Calculated properties

Calculations on double perovskite La<sub>2</sub>MgSnO<sub>6</sub> with HSE06 yield a theoretical min. direct gap of 6.07 eV, a density ρ of 6.63 g/cc and a decomposition energy (negative if stable) of 1 meV atom⁻¹.
With HSE06, we obtain for Rb<sub>2</sub>NaGaF<sub>6</sub> (space group Fm-3m) a theoretical min. direct gap of 8.67 eV.
Calculations on SrBe<sub>3</sub>O<sub>4</sub> (space group P-62c) with HSE06 yield a theoretical min. direct gap of 5.73 eV and a theoretical E<sub>g</sub>^SOC of 5.71 eV.
Calculations on ordered Mg<sub>0.5</sub>Cd<sub>0.5</sub>Te<sub>0.25</sub>Se<sub>0.75</sub> (space group C2) with HSE06 yield a theoretical min. direct gap of 2.39 eV and a theoretical E<sub>g</sub>^SOC of 2.22 eV.
Calculations on Cu<sub>2</sub>MoO<sub>4</sub> (space group Fddd) with r2SCAN+U yield a theoretical min. direct gap of 1.77 eV.
With HSE06, we obtain for ordered Mg<sub>0.5</sub>Zn<sub>0.5</sub>S (space group P-4m2) a theoretical min. direct gap of 3.85 eV.
With HSE06, we obtain for CaSb<sub>2</sub>F<sub>8</sub> (space group C2/m) a theoretical min. direct gap of 5.98 eV.
With PBEsol, we obtain for chalcopyrite CuBSe<sub>2</sub> (space group I-42d) a theoretical min. direct gap of 1.35 eV and a theoretical E<sub>g</sub>^SOC of 1.32 eV.
With HSE06, we obtain for Ba3Al2N4 (space group Pnna) a theoretical min. direct gap of 2.69 eV.
Experiment gives Tl2HgSnSe4 (I-42m) a band gap of 1.26 eV. Calculations on Tl2HgSnSe4 (space group I-42m) with HSE06 yield a theoretical min. direct gap of 1.26 eV and a theoretical E<sub>g</sub>^SOC of 1.05 eV.
Calculations on BaLaMgRuO<sub>6</sub> (space group I-4) with HSE06 yield a theoretical min. direct gap of 2.60 eV.
With HSE06, we obtain for Ni<sub>5</sub>O<sub>8</sub> (space group R-3m) a theoretical min. direct gap of 2.34 eV, a density ρ of 5.26 g/cc and a decomposition energy (negative if stable) of 167 meV atom⁻¹.